Calculated properties

Task: estimate the SevenNet-0 (machine-learned potential) result for Cd5HgS4Se2 (space group P3m1).
Answer: volume 27.6 Å³ per atom

Task: estimate the rMS-RPBEl result for HfGa2-type TiAl2 ((001) plane strained biaxially by -1.5%).
Answer: theoretical band gap 0.00 eV

Task: estimate the HSE06+D3(BJ) result for C2H2N2S (space group Pnma) (at 2 GPa).
Answer: theoretical smallest direct gap 3.237 eV

Q: What does DFT-HSE06 give for NaIBr6 (space group No. 2)?
A: The theoretical smallest direct gap is 2.423 eV.

Task: estimate the TPSS result for SrAg2GeO4 (space group I222).
Answer: reflectance at 589 nm 16.54 %, refractive index at 589 nm 2.342, extinction coefficient at 589 nm 0.237, refractive index at 193 nm 1.848 and extinction coefficient at 193 nm 0.772

Q: What does MACE-MPA-0 (machine-learned potential) give for corundum-type Mg4Ta2O9 (space group P-3c1) (+0.75% biaxial strain in the (0001) plane)?
A: The volume is 11.3 Å³ per atom.
In the lab, unstrained Mg4Ta2O9 (P-3c1) shows a volume of 10.82 Å³/atom (diffraction).

Task: estimate the r²SCAN+rVV10 result for Y5NiSe4 (space group I4/m).
Answer: formation energy -1.74 eV per atom

Task: estimate the rev-vdW-DF2 result for CoCl3 (space group C2/m).
Answer: volume 19.8 Å³ per atom

Task: estimate the AM05 result for gamma′-trinickel aluminide (space group No. 221) ((001) in-plane biaxial strain of +2%, no out-of-plane cell relaxation).
Answer: density of states within about 0.2 eV of the Fermi level 0.960 states/eV per atom, mean Fermi velocity 2.281 10⁵ m/s, spin polarisation near the Fermi level -41.26 % and largest spin moment on one atom 0.256 μB
As measured, unstrained Ni3Al (cubic Cu3Au type (L1_2), Pm-3m) has an ordered moment of 0.075 μB (for Ni, magnetisation).

Task: estimate the PET-OMAD-S (machine-learned potential) result for Mg2Hf4CN (space group No. 164).
Answer: lowest optical phonon at the zone centre (negative if imaginary) 32.44 cm⁻¹

Q: What does SevenNet-l3i5 (machine-learned potential) give for Sc4P2SbAsO16 (space group No. 71) (uniaxial strain ∥ [010]: +1.2%)?
A: The energy relative to the unstrained cell is 1.511 meV/atom and the uniaxial stress, positive in tension is 3.715 GPa.

Task: estimate the MS1 result for In2Ag2Sn3 (space group No. 139) (remark: doubtful: it includes the strain energy of another functional's geometry).
Answer: formation energy 0.03 eV per atom

Q: What does DFT-r2SCAN give for B20 nickel monosilicide (shear strain of +3% between the [001] and [110] directions)?
A: The mean distance to the nearest neighbour is 2.335 Å, the shortest distance from Ni to its first shell of neighbours is 2.315 Å and the longest distance from Ni to its first shell of neighbours is 2.433 Å.

Q: What does vdW-DF3-opt1 give for Ru3CoAl4 (space group No. 139) ((110) plane strained biaxially by +1.5%)?
A: The density of states within about 0.2 eV of the Fermi level is 0.682 states/eV per atom.

Q: What does HISS give for hexagonal diamond Si (space group P63/mmc)?
A: The mean electron effective mass is 0.26 electron masses.
When Si (Fd-3m) is measured, the electron mass is 0.26 mₑ (a conductivity mass).

Q: What does DFT-PBEsol give for Hf5In3 (space group No. 65)?
A: The volume is 21.0 Å³ per atom.